* La3Y2LuO9 [P3m1], neutral Lu-on-Y antisite (site 1 of 2), 30-atom cell: HSE calculated widest gap near the Fermi level 3.133 eV, calculated gap between filled and empty levels 3.133 eV
* Hg5ZnS6 [P3m1]: r2SCANh+SOC calculated widest gap near the Fermi level 0.549 eV, calculated gap between filled and empty levels 0.549 eV
* Zn3Al2Zr3N8 [Cm]: GW (G₀W₀@r2SCAN) calculated widest gap near the Fermi level 2.863 eV, calculated gap between filled and empty levels 2.863 eV
* wurtzite boron phosphide, Pt-for-B substitution, 1-in-36 replacement: HSE calculated widest gap near the Fermi level 0.219 eV, calculated gap between filled and empty levels 0.000 eV [expt.: undoped BP (F-43m): band gap 2.0 eV (298 K)]
* scheelite-type zirconium silicate, Au-for-Zr substitution, 25% Au-doped: HSE calculated widest gap near the Fermi level 3.076 eV, calculated gap between filled and empty levels 1.423 eV, net spin moment of the cell 1 μB, largest spin moment on one atom 0.415 μB [expt.: undoped ZrSiO4 (I41/amd): band gap 7.1 eV (estimate from synchrotron-excited luminescence spectra)]
* AgInGa4Te8 [C2], Cd-for-Ga substitution (site 2 of 3), 25% Cd-doped: HSE calculated widest gap near the Fermi level 0.565 eV, calculated gap between filled and empty levels 0.000 eV
* In4Al4P3As5 [Cm], neutral As-on-Al antisite (next to 2 As and 2 P), 32-atom supercell: HSE calculated widest gap near the Fermi level 0.782 eV, calculated gap between filled and empty levels 0.782 eV
* double perovskite strontium aluminum tantalate [Fm-3m], Y-for-Sr substitution, 25% Y-doped: r²SCAN calculated widest gap near the Fermi level 4.407 eV, calculated gap between filled and empty levels 0.000 eV
* FrNa2SbS4 [I-42m]: HSE calculated widest gap near the Fermi level 3.455 eV, calculated gap between filled and empty levels 3.455 eV
* tetragonal strontium hafnate, In-for-Hf substitution, 1-in-6 replacement: HSE calculated widest gap near the Fermi level 5.688 eV, calculated gap between filled and empty levels 0.063 eV, net spin moment of the cell 1 μB, largest spin moment on one atom 0.232 μB [expt.: undoped SrHfO3 (cubic perovskite, Pm-3m): band gap 6.1 eV]
* Li8N2Te [I4_1md], P-for-N substitution, 1-in-8 replacement: GGA-PBEsol calculated widest gap near the Fermi level 2.008 eV, calculated gap between filled and empty levels 2.008 eV
* AgGa2S3I [P1], neutral S vacancy (next to 3 Ga), 35-atom supercell: HSE calculated widest gap near the Fermi level 1.602 eV, calculated gap between filled and empty levels 1.602 eV
* Rb4CdBr6 [R-3c], Cs substituting for Rb (6-fold site), 1 in 16: HSE calculated widest gap near the Fermi level 4.452 eV, calculated gap between filled and empty levels 4.452 eV
* BaGa4O7 [C2/c], neutral O vacancy (site 2 of 4), 24-atom cell: N12-SX calculated widest gap near the Fermi level 3.691 eV, calculated gap between filled and empty levels 3.691 eV
* lutetium pyrogermanate (Lu2Ge2O7) [C2/m], Cl-for-O substitution (site 3 of 3), 1-in-21 replacement: CAM-B3LYP (remark: doubtful) calculated widest gap near the Fermi level 4.724 eV
* BiAs2S4 [P1], Te substituting for Bi (site 1 of 2), 1 in 4: HSE calculated widest gap near the Fermi level 1.599 eV, calculated gap between filled and empty levels 0.000 eV
* In2Ga4Te5Se, As-for-Te substitution (site 3 of 5) in a sheet, 1-in-15 replacement: HSE12 calculated widest gap near the Fermi level 1.680 eV, largest spin moment on one atom 0.181 μB
* wurtzite silicon carbide: Hartree-Fock calculated widest gap near the Fermi level 9.642 eV, calculated gap between filled and empty levels 9.642 eV [expt.: band gap 3.2 eV (2H)]
* defect chalcopyrite HgAl2S4: r2SCAN+D4 calculated widest gap near the Fermi level 2.492 eV, calculated gap between filled and empty levels 2.492 eV
* HfSnO4 [Cmmm], Al substituting for Sn, 1 in 8: HSE calculated widest gap near the Fermi level 4.019 eV, calculated gap between filled and empty levels 0.000 eV
* FeSi2 [Cmce]: PBE0 calculated widest gap near the Fermi level 2.357 eV, calculated gap between filled and empty levels 2.357 eV [expt.: band gap 0.87 eV (β, orthorhombic, 298 K, direct)]
* ScInSe2 [R-3m], neutral Se vacancy, 28-atom cell: r2SCANh calculated widest gap near the Fermi level 0.921 eV, calculated gap between filled and empty levels 0.921 eV
* LaGe2NbO8 [I-4]: GGA-PBEsol calculated widest gap near the Fermi level 2.618 eV, calculated gap between filled and empty levels 2.618 eV
* sodium tetrafluoroaluminate (NaAlF4) [P2_1/m]: GGA-PBEsol calculated widest gap near the Fermi level 6.696 eV, calculated gap between filled and empty levels 6.696 eV